{"formula": "GaBiSe", "sg": "P21/m", "xc": "r2SCAN+D3(BJ)", "directionally averaged hole effective mass (harmonic mean) [m0]": 0.142}
{"formula": "Ti2SSe3", "sg": "Pm", "case": "-1.5% uniaxial strain along [100]", "xc": "HSE06+D3(BJ)", "calculated bandgap energy [eV]": 0.00}
{"formula": "InPd2Ga", "sg": "Cmcm", "xc": "PBEsol", "DOS within ~0.2 eV of EF [states/eV per atom]": 0.349}
{"formula": "GaS", "sg": "R3m", "case": "ε_biax = -1.5% in the (0001) plane", "xc": "rev-vdW-DF2", "strain energy [meV per atom]": 4.651, "avg. in-plane stress (+ = tension) [GPa]": -2.105}
{"formula": "Na2ZrCl6", "sg": "I4/m", "xc": "r2SCAN+D3(BJ)-ATM", "remark": "doubtful", "conduction-band effective mass [m0]": 2.41}
{"formula": "ScMnFe2Co2", "sg": "Imm2", "xc": "PBEsol+DMFT", "largest local d moment surviving at long times in the paramagnet [μ_B]": 3.718, "maximum instantaneous local moment of a d shell [μ_B]": 3.841}
{"formula": "CuBrCl", "sg": "P2/m", "xc": "LDA", "total magnetic moment per atom [μ_B/atom]": 0.00}
{"formula": "LaHgHfBi3", "sg": "P21/m", "xc": "HSE06", "DOS within ~0.4 eV of EF [states/eV per atom]": 0.311}
{"formula": "TaTiVN3", "sg": "P3", "xc": "r²SCAN", "formation energy per atom [eV per atom]": -1.35}
{"formula": "wolframite-type MgWO4", "sg": "P2/c", "case": "[100], [010] shear strain component = +2.25%", "xc": "HSEsol", "calculated bandgap energy [eV]": 4.79, "experimental value": "unstrained MgWO4 (P2/c): band gap = 4.95 eV (77 K, excitation threshold of thermally stimulated luminescence)"}
{"formula": "TaVGe", "sg": "I4/mmm", "xc": "PBEsol", "atomic volume [Å³ per atom]": 14.9}
{"formula": "Ba2SrCaTa2O9", "sg": "P-3m1", "xc": "r²SCAN", "formation energy per atom [eV per atom]": -3.33}
{"formula": "AlB2-type HfB2", "case": "(10-10)-plane biaxial strain: +2.25%, cell clamped out of plane", "xc": "PBEsol", "remark": "without LO-TO splitting", "top zone-centre optical mode [1/cm]": 814}
{"formula": "WTiGeSi3", "sg": "P4/mmm", "xc": "PBEsol", "min. optical phonon freq. at Γ (imag. as negative) [1/cm]": 81.12, "phonon-limited in-plane resistivity ρab at 300 K [μΩ-cm]": 17.14, "c-axis ρe-ph at 300 K [μΩ-cm]": 26.91, "λep": 0.346, "electronic mean free path at T = 300 K [nm]": 9.209}
{"formula": "Ti4MgCd", "sg": "Cmmm", "xc": "PBEsol", "remark": "doubtful: the average over energy may be far from the value at the Fermi level itself, and can even change the other way", "DOS within ~0.4 eV of EF [states/eV per atom]": 0.752}
{"formula": "Nb4InC2S", "sg": "P-6m2", "xc": "rSCAN", "DOS within ~0.2 eV of EF [states/eV per atom]": 0.385}
{"formula": "Ti2CuAl3", "sg": "R-3m", "case": "+2.25% biaxial strain in the (11-20) plane, other dimensions held", "xc": "PBEsol+SOC", "total magnetic moment per atom [μ_B/atom]": 0.11}
{"formula": "CsHO", "sg": "Cmc21", "case": "ε_biax = +3% in the (001) plane", "xc": "r²SCAN", "calculated minimum vertical band gap [eV]": 4.364}
{"formula": "Ga2Al3P2Sb3", "sg": "R3m", "case": "under 1.5 GPa pressure", "xc": "HSE06", "a-axis length [angstrom]": 4.120, "c-axis length [angstrom]": 50.81, "mass density [g cm⁻³]": 4.320, "average nearest-neighbour interatomic distance [angstrom]": 2.469, "shortest center-to-vertex distance in the P coordination polyhedron [angstrom]": 2.361, "largest P–ligand distance in the first coordination shell [angstrom]": 2.468}
{"formula": "ZrPt2S2Se4", "sg": "P3m1", "xc": "rVV10", "min. optical phonon freq. at Γ (imag. as negative) [1/cm]": 26.26}
{"formula": "W2ZnS4", "sg": "Fd-3m", "xc": "PBEsol", "B0 [GPa]": 131}
{"formula": "BeZnTe2", "sg": "P3m1", "xc": "PBEsol", "Debye characteristic temperature from elastic data [K]": 265.4}
{"formula": "TaNb2Pt3", "sg": "P4/mmm", "xc": "PBEsol", "B0 [GPa]": 262}
{"formula": "fergusonite LaNbO4", "sg": "C2/c", "case": "+0.8% strain applied along the [001] axis", "xc": "PBEsol", "remark": "without LO-TO splitting", "top zone-centre optical mode [1/cm]": 783, "experimental value": "LaNbO4 (C2/c): highest zone-centre phonon = 803 cm⁻¹ (at room temperature, by Raman spectroscopy, on a polycrystal)"}